Formula & Space group & System & Theory & Remark & Result & measured \\
\hline
MgRh5 & R32 & -2.4% biaxial strain in the (0001) plane & DFT-HSE06 & - & DOS near EF (about ±0.2 eV) 0.923 states/eV per atom; energy relative to the unstrained structure 22.86 meV per atom; mean biaxial stress (tension positive) -11.46 GPa & - \\
SbTaO4 & I41/a & - & WC & without LO-TO splitting & top zone-centre optical mode 776 cm⁻¹ & - \\
K5AgO2Po & P4/mmm & - & DFT-r2SCAN & - & atomic volume 31 Å³ per atom & - \\
VTaB4 & P6/mmm & periodic 2/2 multilayer & DFT-PBEsol & - & ρ(300 K) 10 μΩ cm & - \\
RhPtMo6 & Pm-3 & - & DFT (LDA) & doubtful & DOS near EF (about ±0.2 eV) 1.102 states/eV per atom & - \\
Ba4LiB3N6 & Im-3m & - & DFT-PBEsol & - & theoretical lowest direct band-gap energy E_dir 2.505 eV & - \\
Ni2Co2Ru & R-3m & +0.8% (0001) biaxial strain & DFT-r2SCAN & - & atomic volume 12 Å³ per atom & - \\
ordered Mg0.5Cd0.25Zn0.25Se & I-42m & - & DFT-PBEsol & - & atomic volume 26 Å³ per atom & - \\
Ga2InN2As & P3m1 & under 10 GPa pressure & DFT-r2SCAN & - & unit-cell parameter a 3.472 Å; c-axis lattice parameter 8.663 Å; mass per unit volume 6.558 g/cm3; mean nearest-neighbour distance 2.004 Å; shortest As–X distance (X in the first shell) 2.287 Å; longest As bond length in the first coordination shell 2.541 Å & - \\
Al5P3As2 & Imm2 & - & GFN1-xTB (tight binding) & - & atomic volume 21 Å³ per atom & - \\
Pb2ZnSn3S6 & C2/m & - & DFT-PBEsol & - & atomic volume 23 Å³ per atom & - \\
aluminum antimonide & - & uniaxial strain ∥ [110]: +1% & DFT-PBEsol & without LO-TO splitting & top zone-centre optical mode 311 cm⁻¹ & unstrained AlSb (F-43m): highest zone-centre phonon = 319 cm⁻¹ (infrared reststrahlen reflectivity) \\
YLi3As2 & P-3m1 & - & LC-ωPBE & - & atomic volume 17 Å³ per atom & - \\
BaCuSeF & P4/nmm & - & DFT-PBEsol & - & atomic volume 20 Å³ per atom & - \\
SnInTlMgS4 & I222 & - & DFT-r2SCAN & - & CBM effective mass 0.32 m_0 & - \\
Ni10PtFe & C2/m & uniaxial strain ∥ [010]: -1.6% & EAM (force field) & - & wavenumber of the lowest-lying optical phonon at the Brillouin zone centre (negative if imaginary) 81.08 cm⁻¹ & - \\
TlKRb2I4 & P2/m & uniaxial strain ∥ [100]: +2.4%, transverse dimensions constant & rev-vdW-DF2 & - & energy relative to the unstrained structure 1.592 meV per atom; applied uniaxial stress (σ > 0 for tension) 0.441 GPa & - \\
Fr2K2BrCl3 & Pm & - & DFT-r2SCAN & - & CBM effective mass 0.40 m_0 & - \\
Ba3GeO & Imma & - & DFT-PBEsol & - & atomic volume 30 Å³ per atom & - \\
CaTiN2 & P4/nmm & on the lattice of CaHfN2 & DFT-HSE06 & - & theoretical E_gap 2.1 eV & - \\
TeS2 & P-3m1 & -3% biaxial strain in the (0001) plane & r²SCAN+D3(BJ) & - & out-of-plane strain normal to (0001) 2.508 % & - \\
BeCa7 & P-6m2 & - & PET-OMAD-S (machine-learned potential) & doubtful: the cell and its end members may not have kept one structure & mixing energy relative to Be and Ca in the P63/mmc structure 247.2 meV per atom & - \\
Pd2LaCaAs2 & P-3m1 & - & DFT-HSE06 & - & wavenumber of the lowest-lying optical phonon at the Brillouin zone centre (negative if imaginary) 71.64 cm⁻¹ & - \\
Mo2SrSi2C & P4/mmm & shear strain of +1.2% between the [100] and [001] directions & PET-OMAD-S (machine-learned potential) & without LO-TO splitting & top zone-centre optical mode 591 cm⁻¹ & - \\
BiBa4Te2Br & I4/mmm & - & r²SCAN+D4 & - & atomic volume 43 Å³ per atom & - \\
AlZn2MgCa & I-4m2 & +0.75% (001) biaxial strain & SOGGA & - & DOS near EF (about ±0.2 eV) 0.486 states/eV per atom; energy relative to the unstrained structure 0.479 meV per atom; mean biaxial stress (tension positive) 0.594 GPa & - \\
BiLiF4 & I4_1/amd & - & HSE12s & - & CBM effective mass 1.02 m_0 & - \\
Al2InP3 & Imm2 & -1.2% (001) biaxial strain & GFN1-xTB (tight binding) & - & energy relative to the unstrained structure 1.984 meV per atom; mean biaxial stress (tension positive) -1.167 GPa & - \\
Al4PtCuIr2 & C222 & - & vdW-DF3-opt1 & - & ΔEf -0.8 eV atom⁻¹ & - \\
LiScS2 & P3m1 & - & HISS+SOC & without LO-TO splitting & top zone-centre optical mode 424 cm⁻¹ & - \\
Al2Sc2AsS3 & Imm2 & - & DFT (LDA) & - & DOS near EF (about ±0.4 eV) 0.492 states/eV per atom; formation energy referenced to the I4/mmm phases of Sc4AsS3 and Al4AsS3 103.6 meV per atom & - \\
Cu2YLaSe4 & P-3m1 & - & BLYP & - & ΔEf -1.3 eV atom⁻¹ & - \\